{"formula": "Ga4Sc5", "sg": "C2/m, no. 12", "xc": "DFT (PBEsol)", "electronic DOS in a window of about ±0.2 eV centered on the Fermi energy [states/eV per atom]": 0.746, "GH [GPa]": 36.09, "polycrystalline Young's modulus (Hill) [GPa]": 93.74, "Voigt-Reuss-Hill Poisson ratio ν_VRH": 0.299, "longitudinal wave velocity of the polycrystalline aggregate [km s⁻¹]": 5.072, "transverse wave speed cT in a polycrystalline solid [km s⁻¹]": 2.717}
{"formula": "Zn2Zr5Hf3", "sg": "Amm2, no. 38", "xc": "vdW-DF-cx", "electronic DOS in a window of about ±0.2 eV centered on the Fermi energy [states/eV per atom]": 1.071}
{"formula": "HfZr4SiN2", "sg": "P-6m2, no. 187", "case": "+2.4% biaxial strain parallel to (0001), zero out-of-plane strain", "xc": "hybrid DFT (HSE06)", "electronic DOS in a window of about ±0.2 eV centered on the Fermi energy [states/eV per atom]": 0.542}
{"formula": "Ti3NbSi2", "sg": "Fmm2", "case": "on the lattice of ZrTi3Si2", "xc": "DFT (PBEsol)", "electronic DOS in a window of about ±0.2 eV centered on the Fermi energy [states/eV per atom]": 0.594}
{"formula": "rock-salt ScSb", "sg": "Fm-3m, no. 225", "xc": "DFT (PBEsol)", "electronic DOS in a window of about ±0.2 eV centered on the Fermi energy [states/eV per atom]": 0.186, "mean magnitude of the group velocity on the Fermi surface [10⁵ m/s]": 6.924, "GH [GPa]": 38.21, "polycrystalline Young's modulus (Hill) [GPa]": 97.43, "C11 [GPa]": 169.7, "C12 [GPa]": 23.32}
{"formula": "Pd2Te", "sg": "P6_3/mmc, no. 194", "xc": "DFT (r2SCAN)", "electronic DOS in a window of about ±0.2 eV centered on the Fermi energy [states/eV per atom]": 0.592}
{"formula": "IrCo4Ti", "sg": "F-43m, no. 216", "xc": "DFT (PBEsol)", "electronic DOS in a window of about ±0.2 eV centered on the Fermi energy [states/eV per atom]": 1.228, "degree of spin polarisation around EF [%]": -58.63, "GH [GPa]": 106.2, "polycrystalline Young's modulus (Hill) [GPa]": 278.2, "C11 [GPa]": 373.7, "C12 [GPa]": 179.9}
{"formula": "Al4Pt2WTi", "sg": "Pmm2, no. 25", "case": "biaxially strained by -3% in the (001) plane", "xc": "DFT (PBEsol)", "electronic DOS in a window of about ±0.2 eV centered on the Fermi energy [states/eV per atom]": 0.522, "ΔE vs. the undeformed cell [meV/atom]": 26.91, "average in-plane stress (tensile positive) [GPa]": -10.03}
{"formula": "Al4CuPd2", "sg": "R-3m, no. 166", "xc": "DFT (r2SCAN)", "electronic DOS in a window of about ±0.2 eV centered on the Fermi energy [states/eV per atom]": 0.289}
{"formula": "β-MoB", "case": "biaxially strained by +1% in the (100) plane", "xc": "DFT (r2SCAN)", "electronic DOS in a window of about ±0.2 eV centered on the Fermi energy [states/eV per atom]": 0.436, "mean magnitude of the group velocity on the Fermi surface [10⁵ m/s]": 5.914, "ΔE vs. the undeformed cell [meV/atom]": 3.979, "average in-plane stress (tensile positive) [GPa]": 6.120}
{"formula": "Co2PdSi2", "sg": "P4/mbm", "xc": "LAK", "electronic DOS in a window of about ±0.2 eV centered on the Fermi energy [states/eV per atom]": 0.509}
{"formula": "BiSnCd2Au", "sg": "P3m1, no. 156", "xc": "hybrid DFT (HSE06)", "electronic DOS in a window of about ±0.2 eV centered on the Fermi energy [states/eV per atom]": 0.433}
{"formula": "PdNi3Mn", "sg": "I4mm, no. 107", "xc": "hybrid DFT (HSE06)", "electronic DOS in a window of about ±0.2 eV centered on the Fermi energy [states/eV per atom]": 0.253, "degree of spin polarisation around EF [%]": -18.34, "maximum site-projected spin moment [Bohr magnetons]": 3.896}
{"formula": "Cu4Sr2Ba", "sg": "Immm, no. 71", "case": "constrained to the BaSr2Ag4 lattice", "xc": "HISS", "electronic DOS in a window of about ±0.2 eV centered on the Fermi energy [states/eV per atom]": 0.408}
{"formula": "MnNi3La2Si4", "sg": "P-4m2, no. 115", "xc": "MS-B86bl", "electronic DOS in a window of about ±0.2 eV centered on the Fermi energy [states/eV per atom]": 0.536, "degree of spin polarisation around EF [%]": 14.81, "maximum site-projected spin moment [Bohr magnetons]": 3.317}
{"formula": "Ni5Ir", "sg": "C2/m, no. 12", "case": "uniaxial strain ε = +0.8% along [001]", "xc": "DFT (r2SCAN)", "electronic DOS in a window of about ±0.2 eV centered on the Fermi energy [states/eV per atom]": 1.149, "degree of spin polarisation around EF [%]": -66.25, "maximum site-projected spin moment [Bohr magnetons]": 0.860}
{"formula": "MnLaGe", "sg": "P4/nmm, no. 129", "case": "uniaxial strain ε = -2% along [001]", "xc": "r2SCAN+SOC", "electronic DOS in a window of about ±0.2 eV centered on the Fermi energy [states/eV per atom]": 0.860, "maximum site-projected spin moment [Bohr magnetons]": 3.532, "maximum absolute site-resolved orbital moment m_orb [Bohr magnetons]": 0.003, "measured": "unstrained MnLaGe (P4/nmm): ordered moment 3.58 μB (for Mn, 2 K, neutron powder diffraction)"}
{"formula": "Pb2NiCoCa", "sg": "P4_2/mmc, no. 131", "xc": "vdW-DF-C09", "electronic DOS in a window of about ±0.2 eV centered on the Fermi energy [states/eV per atom]": 0.750, "degree of spin polarisation around EF [%]": -15.84, "maximum site-projected spin moment [Bohr magnetons]": 1.000}
{"formula": "Y3TiO", "sg": "Pm-3m", "xc": "AM05", "electronic DOS in a window of about ±0.2 eV centered on the Fermi energy [states/eV per atom]": 1.320, "degree of spin polarisation around EF [%]": 5.20, "maximum site-projected spin moment [Bohr magnetons]": 0.469}
{"formula": "Ni3RuGeSi3", "sg": "R3, no. 146", "xc": "DFT (PBEsol)", "electronic DOS in a window of about ±0.2 eV centered on the Fermi energy [states/eV per atom]": 0.359}
{"formula": "BiTi2Sc2Sb", "sg": "I4mm, no. 107", "xc": "r2SCAN+SOC", "electronic DOS in a window of about ±0.2 eV centered on the Fermi energy [states/eV per atom]": 1.096}
{"formula": "AlTaN", "sg": "P4/nmm, no. 129", "xc": "DFT (PBEsol)", "electronic DOS in a window of about ±0.2 eV centered on the Fermi energy [states/eV per atom]": 0.364, "GH [GPa]": 68.35, "polycrystalline Young's modulus (Hill) [GPa]": 179.0, "C11 [GPa]": 445.4, "C12 [GPa]": 134.1, "C13 [GPa]": 99.53}
{"formula": "Pd2NiLa3Mg3", "sg": "P-62m, no. 189", "case": "biaxially strained by +2% in the (10-10) plane", "xc": "DFT (r2SCAN)", "electronic DOS in a window of about ±0.2 eV centered on the Fermi energy [states/eV per atom]": 0.745, "ΔE vs. the undeformed cell [meV/atom]": 4.083, "average in-plane stress (tensile positive) [GPa]": 1.387}
{"formula": "Fe3Ge", "sg": "Pm-3m, no. 221", "case": "UUD spin structure", "xc": "DFT (PBEsol)", "remark": "doubtful", "electronic DOS in a window of about ±0.2 eV centered on the Fermi energy [states/eV per atom]": 1.670, "relative energy ΔE (FM start = 0) [meV per Fe atom]": 193.6}
{"formula": "Ga2ScBaO6", "sg": "R-3, no. 148", "xc": "DFT (r2SCAN)", "electronic DOS in a window of about ±0.2 eV centered on the Fermi energy [states/eV per atom]": 1.297}
{"formula": "K2IrBr6", "sg": "Fm-3m", "xc": "AM05", "electronic DOS in a window of about ±0.2 eV centered on the Fermi energy [states/eV per atom]": 0.909}
{"formula": "MoNb3N2", "sg": "P3m1, no. 156", "xc": "hybrid DFT (HSE06)", "electronic DOS in a window of about ±0.2 eV centered on the Fermi energy [states/eV per atom]": 0.407, "GH [GPa]": 115.4, "polycrystalline Young's modulus (Hill) [GPa]": 302.7, "C11 [GPa]": 444.5, "C12 [GPa]": 130.0, "C13 [GPa]": 205.2}
{"formula": "Cu3MoTi3", "sg": "R3m, no. 160", "case": "at p = 3 GPa", "xc": "DFT (r2SCAN)", "electronic DOS in a window of about ±0.2 eV centered on the Fermi energy [states/eV per atom]": 0.834}
{"formula": "PtNb", "sg": "R-3m, no. 166", "xc": "r2SCAN-L", "electronic DOS in a window of about ±0.2 eV centered on the Fermi energy [states/eV per atom]": 0.797, "relative total energy (Pmma phase taken as zero) [meV/atom]": 282.8}
{"formula": "Pt2FePd", "sg": "Imm2", "case": "on the lattice of Pt2FeCo", "xc": "DFT (r2SCAN)", "electronic DOS in a window of about ±0.2 eV centered on the Fermi energy [states/eV per atom]": 0.735, "mean magnitude of the group velocity on the Fermi surface [10⁵ m/s]": 4.071, "degree of spin polarisation around EF [%]": -40.63, "maximum site-projected spin moment [Bohr magnetons]": 3.303}
{"formula": "SnIn2Au5", "sg": "I4/mmm, no. 139", "xc": "DFT (PBEsol)", "remark": "doubtful", "electronic DOS in a window of about ±0.2 eV centered on the Fermi energy [states/eV per atom]": 0.279}
{"formula": "Ta6FeP2", "sg": "P-62m", "case": "+1.12% shear strain between [1-100] and [11-20]", "xc": "DFT-LDA", "electronic DOS in a window of about ±0.2 eV centered on the Fermi energy [states/eV per atom]": 0.713}